Formula & Space group & Case & experiment & Method & Remark & Result \\
\hline
Cu$_{2}$Ni$_{3}$Co & P4mm & - & - & PBEsol & - & B$_{0}$ 208 GPa \\
TaNiO$_{4}$ & I4$_{1}$md & (110) slab, d$_{slab}$ = 4.6 Å & - & r2SCAN & - & ionization potential (IP) 7.64 eV \\
Chevrel phase Mo$_{6}$PuSe$_{8}$ & - & point defect Vac$_{Se}^{0}$ (3-fold site), 30 atoms per supercell & - & r2SCAN & - & N(E) within ~0.4 eV of E$_{F}$ 0.481 states/eV per atom; spin polarization near E$_{F}$ 29.27 %; M$_{tot}$ per cell 9.802 μ_B; maximum site-projected spin moment 5.181 μ_B \\
GaCsS$_{3}$ & P2$_{1}$/c & point defect Vac$_{S}^{0}$ (site 2 of 3), 40 atoms per supercell & undoped GaCsS3 (P21/c): band gap 2.78 eV (powder, optical absorption edge) & GW (G0W0@r²SCAN) & - & theoretical widest DOS gap near the Fermi level E$_{F}$ 4.700 eV; theoretical HOMO-LUMO gap 4.700 eV \\
AlGa$_{5}$Mg$_{6}$ & Immm & (001) slab, d$_{slab}$ = 12.8 Å & - & r2SCAN & - & work function 3.81 eV \\
ZnRh$_{2}$Ir & I4/mmm & (100) slab, d$_{slab}$ = 5.7 Å & - & LDA & - & work function 5.49 eV \\
OsRb$_{2}$F$_{2}$Br$_{4}$ & C2/m & point defect Ta$_{Os}$, substitution level 1/4 & - & MS-PBEl & doubtful: the moment doesn't fit the electron count, so bands are partly filled on this k-mesh & M$_{tot}$ per cell 6.62 μ_B; maximum site-projected spin moment 1.567 μ_B \\
ordered SnTe$_{0.75}$S$_{0.25}$ & Cmc2$_{1}$ & - & - & r²SCAN+rVV10 & - & theoretical band gap 0.62 eV \\
Zr3TiNi8 & Immm & - & - & PBEsol & - & N(E) within ~0.4 eV of E$_{F}$ 0.868 states/eV per atom \\
NaBeAs & P63/mmc & Sr substituting for Na, 1 in 8 & - & PBEsol & - & ΔE$_{sub}$ -0.62 eV \\
Ga$_{4}$PtRh & P4/mmm & point defect Pt$_{Rh}^{0}$, 48-atom supercell, elemental reference states & - & MACE-MPA-0 (machine-learned potential) & - & E$_{f}$ -0.44 eV \\
SnVTi & I4/mmm & (001) slab, d$_{slab}$ = 14.3 Å & - & PBEsol & - & work function 4.11 eV \\
NiCaO$_{3}$ & I4/mcm & - & - & vdW-DF2 & - & magnetization M 0.00 μB per atom \\
WTa$_{3}$C$_{3}$ & R3m & point defect O$_{i}^{0}$, 28-atom supercell, elemental reference states & - & OFR2 & doubtful: it includes the strain energy of another functional's geometry & E$_{f}$ -2.82 eV \\
ordered FrBr$_{0.4}$I$_{0.6}$ & C2/m & - & - & PBEsol & doubtful & reciprocal of the direction-averaged inverse hole effective mass 1.633 mₑ \\
Sr2CeAu6Ge6 & Fmmm & - & - & PBEsol & - & mass per unit volume 10.36 g cm⁻³; avg. NN distance r$_{NN}$ 2.706 angstrom; lattice parameter a 6.329 angstrom; length of lattice vector b 10.35 angstrom; unit cell dimension c 18.92 angstrom; average nearest-neighbor distance around Ce (CN = 16) 3.387 angstrom \\
In$_{2}$AsBi & I$\bar{4}$2d & - & - & SevenNet-l3i5 (machine-learned potential) & - & B$_{0}$ 46 GPa \\
SrCaLa2Ag2Te6 & Pm & - & - & PBEsol & - & B$_{0}$ 39 GPa \\
Cr$_{3}$V & Cmcm & (001) slab, d$_{slab}$ = 8.1 Å & - & LDA & - & work function 5.01 eV \\
Zn$_{2}$Mg$_{2}$STe$_{3}$ & Pm & point defect I$_{S}$, substitution level 1/4 & - & SevenNet-l3i5 (machine-learned potential) & - & ΔE$_{sub}$ 0.48 eV \\
PdAg2 & Pnma & (001) surface, 13.6 Å film & - & PBEsol & - & surface energy σ 1.27 J m-2 \\
TaPd5Al4 & P4/mmm & - & - & PET-OMat-S (machine-learned potential) & - & shear modulus (VRH average) 45.27 GPa; Young's modulus E in the Hill approximation 123.9 GPa; C$_{11}$ 188.7 GPa; C$_{12}$ 128.6 GPa; C$_{13}$ 151.2 GPa; C$_{33}$ 180.3 GPa \\
Zn$_{2}$MgBa & R$\bar{3}$m & - & - & PET-OMat-S (machine-learned potential) & - & B$_{0}$ 28 GPa \\
Ga$_{2}$Zn$_{3}$Se$_{6}$ & R3 & point defect Li$_{Zn}$, substitution level 1/9 & - & PBEsol & - & ΔE$_{sub}$ 0.15 eV \\
MgCd2Cl6 & C2/m & sheet, 2 layers & - & r²SCAN+D4 & - & theoretical band gap 4.68 eV \\
Fe$_{4}$ScSi$_{2}$ & P4$_{2}$/mnm & (001) slab, d$_{slab}$ = 3.7 Å & - & r2SCAN & - & N(E) within ~0.2 eV of E$_{F}$ 0.908 states/eV per atom; spin polarization near E$_{F}$ 4.52 %; maximum site-projected spin moment 2.721 μ_B \\
Ga3Al4PAs6 & Cm & neutral As vacancy (site 2 of 6), 28-atom cell & - & r2SCAN & - & mean outward NN displacement Δr around the defect -0.296 angstrom; maximum host-atom displacement Δr$_{max}$ 0.434 angstrom \\
iron diantimonide & Pnnm & - & - & LDA & - & N(E) within ~0.2 eV of E$_{F}$ 0.510 states/eV per atom \\
H$_{2}$P$_{2}$ZrO$_{6}$ & - & point defect F$_{O}$ in a sheet, substitution level 1/18 & - & HSE06 & doubtful & ionization potential (IP) 2.31 eV \\
In$_{3}$Sc$_{2}$ & P4/m & - & - & r²SCAN+SOC & - & N(E) within ~0.4 eV of E$_{F}$ 0.645 states/eV per atom \\
Ga$_{12}$Mg & Im$\bar{3}$ & point defect B$_{i}^{0}$, 52 atoms per supercell & - & PBEsol & - & N(E) within ~0.4 eV of E$_{F}$ 0.395 states/eV per atom \\
AgBS$_{2}$ & - & (001) slab, roughly 9 angstroms thick, using the ordered phase's crystallographic axes & - & r2SCAN & - & ionization potential (IP) 6.19 eV \\